Computed values

| compound | symmetry | case | observed | functional | volume [Å3/atom] |
|---|---|---|---|---|---|
| InBi$_{2}$Te | P4/mmm, no. 123 | - | - | r2SCAN+rVV10 | 32.0 |
| Zr4CoCu | P4/mcc | - | - | LDA | 17.5 |
| Pd5InSe2 | I4/mmm | - | - | r²SCAN | 19.0 |
| Pt$_{2}$Au$_{3}$ | R$\bar{3}$m, no. 166 | - | - | r²SCAN | 16.6 |
| ZrRuSi | P$\bar{6}$2m, no. 189 | - | volume = 15.78 Å³/atom (diffraction) | r²SCAN | 15.9 |
| Tl$_{2}$(SeO$_{3}$)$_{3}$ | P2$_{1}$/c, no. 14 | - | volume = 15.23 Å³/atom (120 K, diffraction) | r²SCAN | 16.1 |
| Mg$_{8}$Cd$_{7}$GeSe$_{8}$S$_{8}$ | Cm, no. 8 | - | - | HSEsol | 25.1 |
| Zr$_{3}$CuN | Cmcm, no. 63 | - | - | r²SCAN | 16.6 |
| Zr$_{14}$Al$_{28}$C$_{34}$F | R3, no. 146 | without spin polarization | - | r²SCAN | 12.0 |
| aragonite calcium carbonate | Pnma, no. 62 | - | volume = 11.35 Å³/atom (diffraction) | HSE | 11.4 |
| 4H-silicon carbide | - | - | SiC (R3m): volume = 10.33 Å³/atom (diffraction) | r2SCAN+rVV10 | 10.3 |
| Fe$_{4}$Pd$_{5}$ | I4/mmm, no. 139 | - | - | r²SCAN | 13.9 |